According to vdW-DF3-opt1, rock-salt GaTe (Fm-3m) (+1% uniaxial strain along [110]) has a near-Fermi-level density of states (DOS, window half-width ≈ 0.2 eV) of 0.409 states/eV per atom and a Fermi velocity averaged over the Fermi surface of 11.20 10⁵ m/s.
According to r2SCAN meta-GGA, rhombohedral CdZn3O4 (#166) has an E_form of -1.5 eV atom⁻¹.
According to DFT (PBEsol), rhombohedral In5B3As5Sb3 (#160) has an E_form of 0.4 eV atom⁻¹.
According to DFT (PBEsol), C8O4Se2 (Pnnm) has a hole eff. mass (directional harmonic avg.) of 0.980 mₑ.
According to r2SCAN-L, Ir2CoRuSi2 (P3m1) has a near-Fermi-level density of states (DOS, window half-width ≈ 0.4 eV) of 0.674 states/eV per atom.
At the DFT (PBEsol) level, tetragonal CuCd2AlTe4 (#121) shows an E_form of -0.3 eV atom⁻¹.
At the MACE-MPA-0 (machine-learned potential) level, hexagonal SiSn (#194) shows an E_form of 0.4 eV atom⁻¹.
At the vdW-DF2 level, HfFe4Al (F-43m) (spins parallel) shows a near-Fermi-level density of states (DOS, window half-width ≈ 0.2 eV) of 0.752 states/eV per atom, a DOS spin polarization near E_F of -8.53 % and a maximum local spin moment of 1.447 μB.
At the r2SCAN meta-GGA level, rhombohedral KCdN3O6 (#146) shows a mean atomic volume of 14 Å^3/atom. In the lab, it shows a volume of 13.80 Å³/atom (diffraction).
At the GAM level, orthorhombic In4AlP4Sb (#44) shows a polycrystalline shear wave velocity of 2.712 km s⁻¹ and an elastic-constant Debye temperature T_D of 298.8 K.
At the SevenNet-l3i5 (machine-learned potential) level, rutile NbO2 (#136) shows an elastic-constant Debye temperature T_D of 539.4 K. As measured, NbO2 (I41/a) has a Debye temperature of 597 K (from elastic constants, from low-temperature ultrasonic elastic constants).
At the vdW-DF3-opt2 level, tetragonal Rh4LiGaGe2 (#123) shows a mean atomic volume of 13 Å^3/atom.
According to HSE06 hybrid DFT, tetragonal La2FeGaC (#123) has a magnetization M of 0.5 Bohr magnetons per atom.
According to r2SCAN+D3(BJ), S (I4/mmm) (at 1 GPa) has a lowest optical phonon frequency at Γ (imaginary shown as negative) of 197.7 cm⁻¹.
At the Stillinger-Weber (force field) level, hexagonal ZnS (#186) (+3% biaxial strain in the (0001) plane) shows a mean atomic volume of 20 Å^3/atom. As measured, unstrained ZnS (16-layer polytype, P63mc) has a volume of 19.78 Å³/atom (diffraction).
At the r2SCAN+D3(BJ) level, rhombohedral NbMoS2Se2 (#160) shows an E_form of -1.0 eV atom⁻¹.
At the DFT (PBEsol) level, monoclinic ScWMo4 (#12) (-2% uniaxial strain along [001]) shows a calculated bandgap energy of 0.0 eV.
At the r2SCAN+SOC level, orthorhombic Sc3In2N5 (#71) shows a hole eff. mass (directional harmonic avg.) of 0.553 mₑ.
According to RS-DDH, hexagonal Mg2Ga2O5 (#194) (on the lattice of Mg2In2O5) has a calculated bandgap energy of 3.3 eV.
According to r2SCAN meta-GGA, hexagonal TaNbPd6 (#187) (+2% biaxial strain in the (11-20) plane, other dimensions held) (remark: doubtful) has a strain energy of 18.05 meV per atom.
According to EAM (force field), orthorhombic PtPdNi5 (#44) has an isotropic shear modulus μ (Hill approximation) of 60.90 GPa, an aggregate Young's modulus Y (VRH) of 164.6 GPa, a Poisson's ratio from the Hill-averaged bulk and shear moduli of 0.351, a v_L (polycrystal) of 4.753 km s⁻¹, a polycrystalline shear wave velocity of 2.278 km s⁻¹ and an elastic-constant Debye temperature T_D of 332.9 K.
According to r2SCAN meta-GGA, YGaI2Cl2 (P-1) (-1% biaxial strain in the (001) plane) (remark: doubtful) has a m_e* of 1.41 mₑ.
At the HSE06 hybrid DFT level, trigonal Ca3Ga3Si2SbO14 (#150) shows a calculated bandgap energy of 5.5 eV.
At the DFT (PBEsol) level, cubic perovskite SrNbO3 (#221) shows a mean atomic volume of 13 Å^3/atom. Experiment gives SrNbO3 (Pnma) a volume of 13.07 Å³/atom (diffraction).
According to HSE06 hybrid DFT, VSnPtTe6 (Cm) has a maximum local spin moment of 1.987 μB.
At the PET-OMAD-S (machine-learned potential) level, rhombohedral InGaAl5N7 (#160) shows a second-order elastic constant C44 of 83.65 GPa, a Poisson's ratio from the Hill-averaged bulk and shear moduli of 0.270, an empirical-model Hv of 14.82 GPa, a v_L (polycrystal) of 8.432 km s⁻¹, a polycrystalline shear wave velocity of 4.731 km s⁻¹ and an elastic-constant Debye temperature T_D of 698.7 K.
According to HSE06 hybrid DFT, rhombohedral PdSe (#166) (on the lattice of PtSe) has a calculated bandgap energy of 0.0 eV. Experimentally, unstrained PdSe (P42/m) has a band gap of 0.2 eV (thermal gap).
At the rMS-RPBEl level, tetragonal Sc4FeCo3 (#123) (remark: doubtful) shows a near-Fermi-level density of states (DOS, window half-width ≈ 0.2 eV) of 0.562 states/eV per atom.
According to PET-OMat-S (machine-learned potential), rhombohedral Co4P4Se3S (#146) has a lowest optical phonon frequency at Γ (imaginary shown as negative) of 151.0 cm⁻¹.
At the DFT-LDA level, monoclinic Zr8MnNi (#12) (-0.75% uniaxial strain along [010]) shows a near-Fermi-level density of states (DOS, window half-width ≈ 0.2 eV) of 1.232 states/eV per atom.
At the DFT-LDA level, cubic Hf6GeSi (#200) shows a mean atomic volume of 19 Å^3/atom.
According to DFT (PBEsol), Na2InAlSe4 (I-4) (remark: without LO-TO splitting) has a highest-frequency Γ mode without LO–TO splitting of 364 cm⁻¹.